Simulation summary

Compound & Symmetry & Method & a-axis lattice constant [Å] & b [Å] & Lattice constant c [Å] & expt. \\
\hline
AlSiP$_3$ & Pnma, No. 62 & HSE06 & 5.864 & 9.854 & 6.100 & a = 5.861, b = 9.872, c = 6.088 Å (diffraction, on the paper's own axes) \\